First-principles data

| crystal | symmetry | system | functional | remark | result | expt. |
|---|---|---|---|---|---|---|
| GeSi2N4 | P21/m | (010) surface, 7.4 Å thick | MACE-MPA-0 (machine-learned potential) | - | E_surf 2.29 J/m^2 | - |
| Mo2Ta | Fmmm | - | MACE-MPA-0 (machine-learned potential) | - | enthalpy of formation -0.10 eV per atom | - |
| α-GeSe | Pnma | two-dimensional structure, 2-layer-thick film | LDA | - | conduction band minimum below the vacuum level 3.74 eV | GeSe (Pnma): electron affinity = 4.27 eV (ionisation energy less the band gap) |
| GaIn3N3As | P3m1 | (11-20) surface, 8.9 Å thick | revPBE+D3(BJ) | doubtful | work function φ 4.14 eV | - |
| WTeS | C2/m | two-dimensional structure, 1L | r2SCAN | - | ionization energy 4.97 eV | - |
| Co3Pd5FeNi3 | P31m | - | PET-OMat-S (machine-learned potential) | - | bulk modulus B 151 GPa | - |
| wurtzite BP | P63mc | (10-10) surface, 11.1 Å thick | LDA | - | conduction band minimum below the vacuum level 4.72 eV | - |
| Cu4BrCl3 | P-43m | - | LDA | - | v_L (polycrystal) 4.101 km/s; polycrystalline shear wave velocity 1.409 km/s; θ_D from elastic constants 179.4 K | - |
| TiZrMg2S6 | R3 | neutral vacant magnesium site (Va_Mg) (site 2 of 2), simulation box of 40 atoms | r2SCAN | - | calculated widest band gap in the vicinity of the Fermi level 1.282 eV; calculated gap between the highest occupied and lowest unoccupied levels 0.000 eV | - |
| Hf8C5 | R-3m | Zr substituting for Hf (3-fold site), 1 in 16 | r2SCAN | - | substitution energy 0.04 eV | - |
| β-Ge3N4 | - | (0001) surface, 4.6 Å thick | PW91 | - | calculated bandgap energy 0.37 eV | - |
| ZnGeCl6 | C2 | sheet, 2 layers | r2SCAN+D3(BJ) | - | calculated bandgap energy 3.04 eV | - |
| Sr2CoMnO5 | P4/mmm | - | PBE | - | enthalpy of formation -2.07 eV per atom | - |
| LaScO3 | P21/m | - | RPBE | doubtful | hole eff. mass (directional harmonic avg.) 2.352 mₑ | - |
| 2H-VS2 | P63/mmc | sheet, 4 layers | PBE+D3(BJ) | - | mean NN distance 2.347 Å; thickness t measured between outermost atomic centres 20.54 Å; mean interlayer distance 5.847 Å | - |
| AlSb | F-43m | (110) surface, 11.0 Å film | PET-OMAD-S (machine-learned potential) | - | E_surf 0.61 J/m^2 | - |
| TaNbO5 | P2/m | Zr substituting for Ta, 1 in 4 | PBEsol | - | substitution energy 0.76 eV | - |
| HfVTi2Si8 | Cm | - | PBE | doubtful: it includes the strain energy of another functional's geometry | enthalpy of formation -0.47 eV per atom | - |
| TaGe2 | P6222 | - | PBE | - | average DOS within approximately ±0.2 eV of the Fermi level 0.383 states/eV per atom | - |
| Mg2VBr6 | P-31m | - | LAK | doubtful: it includes the strain energy of another functional's geometry | enthalpy of formation -1.67 eV per atom | - |
| Pb4S2TeSe | Fmm2 | - | r2SCAN | doubtful | hole eff. mass (directional harmonic avg.) 0.146 mₑ | - |
| SiS2 | P42/nmc | sheet, 4 layers | LDA | - | conduction band minimum below the vacuum level 4.34 eV | - |
| VHfSe4 | P21/c | (001) surface, 6.0 Å thick | PBEsol | - | average DOS within approximately ±0.2 eV of the Fermi level 0.374 states/eV per atom; spin polarisation of the electronic states near the Fermi level 88.70 %; maximum local spin moment 0.917 μ_B | - |
| SnIn2SiO7 | Cm | (010) surface, 13.3 Å thick | PBE | - | conduction band minimum below the vacuum level 4.83 eV | - |
| HfSiC2 | R3m | (11-20) surface, 6.6 Å thick | r2SCAN | - | mean NN distance 1.913 Å; film thickness measured between the outermost atomic centers 5.252 Å; min. internuclear distance 1.811 Å | - |
| Al3Ga3AsP5 | Cm | - | PBEsol | - | calculated Vickers hardness (empirical relation) 7.188 GPa; v_L (polycrystal) 6.500 km/s; polycrystalline shear wave velocity 3.700 km/s; θ_D from elastic constants 446.0 K | - |
| ZnMgO2 | I41/amd | neutral vacant magnesium site (Va_Mg), 32-atom host supercell, chemical potentials taken from the elemental phases | PBEsol | - | ΔE_f 7.18 eV | - |
| TiZrTe4 | P2/m | - | MACE-MPA-0 (machine-learned potential) | doubtful: it includes the strain energy of another functional's geometry | enthalpy of formation -0.78 eV per atom | - |
| MgY2 | R32 | - | PET-MAD-S 1.6 (machine-learned potential) | - | enthalpy of formation 0.06 eV per atom | - |
| face-centered cubic Ru | - | (111) surface, 6.6 Å thick | LDA | - | average DOS within approximately ±0.2 eV of the Fermi level 0.999 states/eV per atom | - |
| Mo2S3Se | Pm | sheet, 2 layers | HSE06@PBE | doubtful | ionization energy 5.90 eV | - |
| Sn2SiGeSe6S2 | - | two-dimensional structure | PBEsol+D3(BJ) | - | conduction band minimum below the vacuum level 5.47 eV | - |